DFT results

We ran OFR2 on CaSc₂Cu₉ (#12) (remark: doubtful: the k-mesh, or the interpolation on it, may be too coarse) and found that its N(E) within ~0.4 eV of EF is 0.605 states/eV per atom.

We ran PBEsol on hafnium on the scandium site in LaScTl₂Se₄ (#10) (on 1 of 4 sublattice sites) and found that its substitution energy E_sub is 1.44 eV.

When the (100) face of silver tantalate (AgTaO₃) (#127) (5.5 Å thick film) is calculated with PBEsol, the surface energy per unit area is 0.88 J/m^2.

When a (100)-oriented Ti₆RhCu surface (#139) (4.3 Å thick film) is calculated with PBEsol, the vacuum work function is 4.08 eV.

When Zr₅Zn₄Ga (#123) is calculated with SG4, the N(E) within ~0.2 eV of EF is 0.652 states/eV per atom.

We ran r2SCAN on zinc on the copper site in AgCu (#166) (on 1 of 16 sublattice sites) and found that its unit cell dimension a is 2.775 angstrom, its lattice parameter c is 13.19 angstrom, its average nearest-neighbor distance at the 12-coordinate dopant site is 2.772 angstrom and its ΔV/V (per-atom volumes) is 0.433 %.

When Ta₂Nb₂Ru₅Co (#8) is calculated with GAM, the N(E) within ~0.4 eV of EF is 0.644 states/eV per atom.

When germanium on the ruthenium site in rutile-type ruthenium dioxide (on 1 of 8 sublattice sites) is calculated with r2SCAN, the unit cell dimension a is 4.470 angstrom, the lattice parameter c is 3.088 angstrom, the average nearest-neighbor distance at the 6-coordinate dopant site is 1.914 angstrom and the ΔV/V (per-atom volumes) is -1.054 %.

When a neutral interstitial oxygen atom in Ba₃As₂P (#189) (36-atom simulation cell, with respect to the elemental phases) is calculated with PBEsol, the formation energy is -3.28 eV.

When an atomically thin sheet of InGa₂Te₂Se (#8) (layer count 2) is calculated with r2SCAN+D3(BJ), the conduction-band effective mass is 0.27 m_0.

We ran PBEsol on the (010) surface of In4Bi (C2/m) (4.7 Å film) and found that its N(E) within ~0.2 eV of EF is 0.373 states/eV per atom.

We ran r2SCAN on a neutral interstitial hydrogen atom in filled beta-Mn-type Mo₃Ni₂N (24-atom supercell) and found that its N(E) within ~0.4 eV of EF is 0.541 states/eV per atom.

We ran LDA on Sr2AlBiO6 (I4/m) and found that its conduction-band effective mass is 0.38 m_0.

We ran PBEsol on a (100)-oriented AuSn surface (#62) (13.0 Å thick film) and found that its vacuum work function is 4.44 eV.

When phosphorus on the arsenic site (4-fold site) in LaIrRhAs₂ (#67) (on 1 of 12 sublattice sites) is calculated with MS1 (remark: doubtful: it includes the strain energy of another functional's geometry), the substitution energy E_sub is -0.39 eV.

When In₃Ga₂P₃Sb₂ (#8) is calculated with HISS (remark: doubtful), the hole eff. mass (directional harmonic avg.) is 0.157 m_0.

When TiAgCuGa (#216) is calculated with AM05, the N(E) within ~0.4 eV of EF is 0.582 states/eV per atom.

When a neutral cobalt vacancy (next to 2 Co, 4 Fe, 4 Mn and 2 Ni) in Mn₂Fe₃Co₂Ni₃ (#6) (30-atom supercell) is calculated with PBEsol (remark: doubtful), the average outward relaxation of the first-neighbor shell around the defect is -0.005 angstrom and the maximum host-atom displacement Δr_max is 0.080 angstrom.

We ran r2SCAN on a thin film exposing the (010) face of Co₂Ni₃As₂ (≈11-Å-thick layer with the outermost Co substituted by Fe, indices in the ordered crystal's lattice basis) and found that its magnetic moment per atom is 0.60 μB per atom.

When a (010)-oriented Rb₂ZrCl₄Br₂ surface (#12) (3.6 Å thick film) is calculated with HSEsol, the calculated bandgap energy is 4.58 eV. Experiment gives bulk Rb2ZrCl4Br2 (alloy, Fm-3m) an optical gap of 3.78 eV (optical band gap).

We ran OFR2 on a neutral nickel self-interstitial in Ca₂Pd₃NiAs₄ (#115) (30-atom supercell) and found that its N(E) within ~0.4 eV of EF is 0.490 states/eV per atom.

We ran PBEsol on SiGeC2 (Pmn21) and found that its calculated bandgap energy is 1.86 eV.

We ran optB88-vdW on a (010)-oriented Ba₆O₅F surface (#12) (17.4 Å thick film) and found that its vacuum work function is 0.45 eV.

We ran HISS on a (11-20)-oriented PdAuNiSn₂ surface (#156) (8.7 Å thick film) and found that its vacuum work function is 4.68 eV.